{"formula": "Cu₂TaO₄", "sg": "P2₁", "xc": "the learned potential PET-MAD, at its own relaxed structure and not DFT's", "volume in a learned potential, at its own relaxed structure [Å³ per atom]": 11.83, "formation energy in a learned potential, at its own relaxed structures [eV per atom]": -1.764, "energy above rivals in a learned potential, at its own relaxed structures [meV per atom]": 94}
{"formula": "Sc₂Si", "sg": "R3̄", "xc": "the learned potential PET-MAD, at its own relaxed structure and not DFT's", "volume in a learned potential, at its own relaxed structure [Å³ per atom]": 20.35, "formation energy in a learned potential, at its own relaxed structures [eV per atom]": -0.720, "energy above rivals in a learned potential, at its own relaxed structures [meV per atom]": 16}
{"formula": "MgNiN", "sg": "P4₂/mmc", "xc": "the learned potential PET-OMATPES, at its own relaxed structure and not DFT's", "volume in a learned potential, at its own relaxed structure [Å³ per atom]": 11.92, "formation energy in a learned potential, at its own relaxed structures [eV per atom]": -0.365, "energy above rivals in a learned potential, at its own relaxed structures [meV per atom]": 147}
{"formula": "RuVO₄", "sg": "Cmcm", "xc": "the learned potential PET-OMATPES, at its own relaxed structure and not DFT's", "volume in a learned potential, at its own relaxed structure [Å³ per atom]": 12.27, "formation energy in a learned potential, at its own relaxed structures [eV per atom]": -1.813, "energy above rivals in a learned potential, at its own relaxed structures [meV per atom]": 63}
{"formula": "silver telluride", "sg": "Cmc2₁", "measured": "Ag2Te (P21/c): volume = 22.56 Å³/atom (297 K, diffraction), formation enthalpy = -37.22 kJ/mol, or -0.1286 eV/atom (tabulated standard enthalpy of formation)", "xc": "the learned potential PET-MAD, at its own relaxed structure and not DFT's", "volume in a learned potential, at its own relaxed structure [Å³ per atom]": 23.72, "formation energy in a learned potential, at its own relaxed structures [eV per atom]": -0.055, "energy above rivals in a learned potential, at its own relaxed structures [meV per atom]": 42}
{"formula": "LaO₂", "sg": "P1̄", "xc": "the learned potential PET-MAD, at its own relaxed structure and not DFT's", "volume in a learned potential, at its own relaxed structure [Å³ per atom]": 17.75, "formation energy in a learned potential, at its own relaxed structures [eV per atom]": -3.062, "energy above rivals in a learned potential, at its own relaxed structures [meV per atom]": 102}
{"formula": "GeWTe₃", "sg": "P2/m", "xc": "the learned potential PET-MAD, at its own relaxed structure and not DFT's", "volume in a learned potential, at its own relaxed structure [Å³ per atom]": 33.71, "formation energy in a learned potential, at its own relaxed structures [eV per atom]": 0.076, "energy above rivals in a learned potential, at its own relaxed structures [meV per atom]": 178}
{"formula": "Sc2Si2N4Se", "sg": "C2/c", "xc": "the learned potential PET-MAD, at its own relaxed structure and not DFT's", "volume in a learned potential, at its own relaxed structure [Å³ per atom]": 14.87, "formation energy in a learned potential, at its own relaxed structures [eV per atom]": -1.505, "energy above rivals in a learned potential, at its own relaxed structures [meV per atom]": 173}